Simulation summary

compound & space group & observed & method & a [Å] & lattice parameter b [Å] & c lattice constant [Å] \\
\hline
RbY(TeO$_3$)$_2$ & Pnma & a = 13.728, b = 6.041, c = 8.632 Å (298 K, diffraction, on the paper's own axes) & PBEsol & 13.568 & 6.057 & 8.708 \\